First-principles data

| compound | space group | system | lab value | method | result |
|---|---|---|---|---|---|
| PtNi2 | P-3m1 | substitutional Ag on the Ni site, under -3% of biaxial strain in the (0001) plane ({111} on the underlying cubic axes), 5.56% Ag | - | DFT (PBEsol) | lattice constant a 2.550 Å; lattice constant c 6.377 Å; mean distance from the doped site to its 12 nearest neighbours 2.603 Å; change in volume per atom 1.359 % |
| Hf2Zr2CN3 | R3m | substitutional Sc on the Zr site (next to 3 C and 3 N), 1 in 8 | - | DFT (PBEsol) | lattice constant a 3.219 Å; lattice constant c 31.50 Å; mean distance from the doped site to its 6 nearest neighbours 2.295 Å; change in volume per atom -0.291 % |
| CdZnSSe | R3m | substitutional Te on the Se site, 1 in 7 | - | DFT-LDA | lattice constant a 4.031 Å; lattice constant c 19.77 Å; mean distance from the doped site to its 4 nearest neighbours 2.623 Å; change in volume per atom 1.552 % |
| zinc-blende Sn0.5Ge0.5 | - | substitutional In on the Sn site, 6.25% In | - | DFT-LDA | lattice constant a 6.054 Å; mean distance from the doped site to its 4 nearest neighbours 2.594 Å; change in volume per atom -0.171 % |
| PtNiGe | Pmmn | - | - | DFT (PBEsol) | lattice constant a 2.796 Å; lattice constant b 3.679 Å; lattice constant c 7.971 Å; density 13.22 g/cm³; mean distance to the nearest neighbour 2.367 Å; shortest distance between two atoms 2.338 Å |
| Ti2HfCN2 | P-3m1 | - | - | DFT-LDA | lattice constant a 3.067 Å; lattice constant c 7.411 Å |
| hcp aluminum | - | - | - | DFT (PBEsol) | lattice constant a 2.841 Å; lattice constant c 4.672 Å |
| lithium orthogermanate (Li4GeO4) | Cmcm | - | a = 7.772 Å (polycrystal, powder X-ray Rietveld refinement, on the paper's own axes) | DFT (PBEsol) | lattice constant a 7.782 Å; lattice constant b 7.328 Å; lattice constant c 6.045 Å |